Calculated properties

Q: What does PET-OMAD-S (machine-learned potential) give for Ti3Si5C8 (P-4)?
A: The volume is 11.3 Å³/atom.

Q: What does DFT-PBEsol give for YLuO3 (P-3m1) (-0.5% biaxial strain in the (0001) plane)?
A: The volume is 12.6 Å³/atom.

Task: estimate the DFT (r2SCAN) result for GeSi2O6 (C222) (-1.6% biaxial strain in the (001) plane).
Answer: volume 14.3 Å³/atom

Task: estimate the MACE-MPA-0 (machine-learned potential) result for MgZn4O5 (R3m).
Answer: volume 12.4 Å³/atom

Task: estimate the MACE-MPA-0 (machine-learned potential) result for NaScHf2O6 (I-42m).
Answer: volume 12.6 Å³/atom

Task: estimate the DFT-PBEsol result for Na3Ag2 (P4/mmm) (at 2 GPa).
Answer: volume 21.9 Å³/atom

Q: What does MACE-MPA-0+D3(BJ) (machine-learned potential) give for GeSiO4 (I-4)?
A: The volume is 15.4 Å³/atom.

Task: estimate the SevenNet-l3i5 (machine-learned potential) result for B2 RuTi (Pm-3m).
Answer: volume 14.7 Å³/atom
Experimentally, it has a volume of 14.47 Å³/atom (diffraction).

Task: estimate the DFT-PBEsol result for Mg3CdF8 (Cmmm).
Answer: volume 12.0 Å³/atom

Q: What does DFT (r2SCAN) give for rock-salt titanium nitride (Fm-3m)?
A: The volume is 9.5 Å³/atom.
Experimentally, it has a volume of 9.49 Å³/atom (diffraction).

Task: estimate the PET-OMAD-S (machine-learned potential) result for Sc2InAl3N6 (Amm2) (+2% biaxial strain in the (001) plane).
Answer: volume 10.4 Å³/atom

Q: What does SCC-DFTB (tight binding) give for Si (I-43m) (at 1 GPa)?
A: The volume is 22.1 Å³/atom.
Measurements on Si (Fd-3m) at ambient pressure find a volume of 20.02 Å³/atom (300 K, diffraction).

Task: estimate the DFT (LDA) result for CuGaSi (P4/nmm) (-3% biaxial strain in the (001) plane).
Answer: volume 15.0 Å³/atom

Task: estimate the PET-OMat-S (machine-learned potential) result for Ni3HgC (Pm-3m).
Answer: volume 11.6 Å³/atom

Task: estimate the MACE-MPA-0 (machine-learned potential) result for RuCoPtSi6 (I4mm).
Answer: volume 14.7 Å³/atom

Task: estimate the WC result for Hg2SeTe (P3m1).
Answer: volume 31.9 Å³/atom

Task: estimate the DFT-PBEsol result for Ba2CuWO6 (Fm-3m).
Answer: volume 13.1 Å³/atom
In experiments on Ba2CuWO6 (I4/m), the volume is 13.37 Å³/atom (diffraction).

Q: What does MACE-MPA-0 (machine-learned potential) give for Sn3O (P312)?
A: The volume is 24.0 Å³/atom.

Task: estimate the DFT-PBE result for InGaNAs (P3m1).
Answer: volume 19.7 Å³/atom

Q: What does PBE+U give for CsMn2F7 (Cmmm)?
A: The volume is 16.2 Å³/atom.

Task: estimate the DFT-PBE result for TiSiC2 (Cm) (at 4 GPa).
Answer: volume 11.6 Å³/atom

Task: estimate the PET-MAD-S 1.6 (machine-learned potential) result for 24R-SiC (R3m) (-0.75% uniaxial strain along [0001]).
Answer: volume 10.3 Å³/atom
Measurements on unstrained SiC (24-layer polytype, R3m) find a volume of 10.37 Å³/atom (diffraction).

Q: What does DFT-PBEsol give for Pb2TiSnO6 (Amm2)?
A: The volume is 13.1 Å³/atom.

Q: What does DFT-PBE give for Ti (Im-3m)?
A: The volume is 17.2 Å³/atom.
When it is measured, the volume is 17.68 Å³/atom (298 K, diffraction).

Task: estimate the DFT (LDA) result for TiSnS4 (Imma) (+1% uniaxial strain along [001]).
Answer: volume 20.4 Å³/atom

Task: estimate the PET-OMAD-S+D3(BJ) (machine-learned potential) result for GeSi7C8 (Pm).
Answer: volume 10.4 Å³/atom

Task: estimate the PET-OMat-S (machine-learned potential) result for GeSiSb2O (Cc) (+1% uniaxial strain along [001]).
Answer: volume 25.9 Å³/atom

Task: estimate the PET-OMAD-S (machine-learned potential) result for Ag5CuIn2 (Pmm2) (+3% uniaxial strain along [010]).
Answer: volume 17.1 Å³/atom

Task: estimate the WC result for PdNiSi4 (R-3m).
Answer: volume 14.7 Å³/atom

Q: What does DFT (LDA) give for Sr2PbNbO6 (Fm-3m)?
A: The volume is 14.8 Å³/atom.

Q: What does PET-OMat-S (machine-learned potential) give for MoGeSi (I4mm)?
A: The volume is 14.4 Å³/atom.

Task: estimate the PET-OMat-S (machine-learned potential) result for InAl2As2P (P3m1).
Answer: volume 24.4 Å³/atom